Simulation summary

DFT-r2SCAN gives Fe1 Ge2 (space group I4/mcm, no. 140) (remark: not the ground state) a DOS within ~0.2 eV of EF of 0.362 states/eV per atom, a spin polarisation in the vicinity of the Fermi level of -3.72 % and a largest local magnetic moment (spin contribution) of 1.699 μB. In the lab, it shows an ordered moment of 1.2 μB (tetragonal Al2Cu type, for Fe). DFT-PBEsol gives Bi2 O2 Te1(101) (space group I4/mmm, no. 139) (7.6 Å film) a VBM depth below vacuum of 4.1 eV. MACE-MPA-0 (machine-learned potential) predicts that C1 N1 Zr2(11-20) (space group R-3m, no. 166) (9.8 Å film) has a surface energy of 2.8 J m-2. DFT-PBE predicts that Cd3SSeTe (space group Imm2) has a ΔHf of -0.6 eV/atom. vdW-DF gives Nb1 S8 V1 W2 (space group Pmm2, no. 25) a DOS within ~0.4 eV of EF of 0.288 states/eV per atom, a spin polarisation in the vicinity of the Fermi level of -15.69 % and a largest local magnetic moment (spin contribution) of 0.980 μB. HSEsol predicts that clinopyroxene MgGeO3(001) (space group C2/c, no. 15) (10.3 Å film) has a conduction band minimum below the vacuum level of 4.2 eV. PET-OMat-S+D3(BJ) (machine-learned potential) predicts that Ga1 Sb1(110) (11.0 Å film) has a surface energy of 0.7 J m-2. PET-OMat-S (machine-learned potential) predicts that a neutral Ge vacancy (V_Ge) (site 1 of 5) in ordered Ge2.5Si0.5N4 (space group Pm, no. 6) (28-atom cell, from the pure elements) has a defect formation enthalpy ΔHf of 8.9 eV.